Computed values

Crystal & Space group & Case & measured & Theory & Remark & Calculated energy band gap [eV] \\
\hline
Ga$_2$NAs & P$\bar{4}$m2 & - & - & HSE & - & 0.57 \\
Sn$_2$CaSrTeS$_3$ & Pm & - & - & HSE & doubtful: the cells may differ in a second way, such as a distortion that only some of them made, so their differences needn't come from the stated change & 1.53 \\
AlGa$_4$As$_5$ & I$\bar{4}$ & - & Al0.2Ga0.8As (alloy, F-43m): band gap = 1.7 eV (film, host layers of quantum well solar cell) & HSE & doubtful: two programs disagree under PBEsol & 1.60 \\
Ti$_4$Zr$_4$Si$_3$Ge & I4mm & - & - & LDA & - & 0.00 \\
Cd$_2$SiO$_4$ & P$\bar{3}$m1 & - & - & HSE & - & 2.98 \\
PbSiO$_3$ & Pm$\bar{3}$m & under biaxial strain of -1.5% in the (001) plane & - & HSE & - & 2.74 \\
Pb$_4$CGe$_3$ & P$\bar{4}$m2 & under biaxial strain of -3% in the (001) plane & - & HSE & - & 0.00 \\
InTl$_2$KF$_4$ & Pm & - & - & MS0 & - & 2.38 \\
Zn$_2$MgPbSe$_2$Te$_2$ & Cm & lattice parameters set to PbZn$_2$CdSe$_2$Te$_2$ values & - & HSE & doubtful: this method may have relaxed the cell to another structure than the given one & 2.04 \\
AgGaS2 & R3m & - & AgGaS2 (I-42d): band gap = 2.64 eV (optical absorption edge) & r2SCAN+D3(BJ) & - & 1.04 \\
MnGa2 & P4/mmm & - & - & HSE & - & 0.00 \\
ZnMg$_4$O$_5$ & Immm & under biaxial strain of -1% in the (010) plane & - & HSE & - & 5.32 \\
Ga$_2$Ni$_2$ScCa & P$\bar{3}$m1 & - & - & LDA & - & 0.00 \\
AuCaO$_2$ & C2/m & lattice parameters set to SrAuO$_2$ values & - & DSH & - & 2.98 \\
Y2Ta2GeSi & P4mm & - & - & HSE & - & 0.00 \\
m-HfO$_2$ & - & -3.6% strain along [100], no Poisson relaxation & unstrained HfO2 (monoclinic, P21/c): band gap = 5.7 eV & LDA & - & 3.88 \\
SiCO4 & P1 & - & - & DD-PBE0 & - & 10.97 \\
Zn$_2$NaRbP$_2$ & P$\bar{3}$m1 & - & - & AM05 & - & 0.89 \\
LiNaH$_4$O$_2$BrI & Pm & - & - & r²SCAN & - & 4.40 \\
Y$_4$PAsBiSb & P2/m & - & - & SOGGA & - & 0.00 \\
Li$_2$CsP & Pmmn & - & - & mTASK & - & 3.55 \\
Al$_5$NiY$_3$ & P$\bar{6}$2m & - & - & r2SCAN-L & - & 0.00 \\
ZrMgN$_2$ & I4$_1$/amd & (001) plane strained biaxially by -3%, remaining dimensions unchanged & - & HSE & - & 1.60 \\
VW$_3$CN & Imm2 & - & - & HSE12s & - & 0.00 \\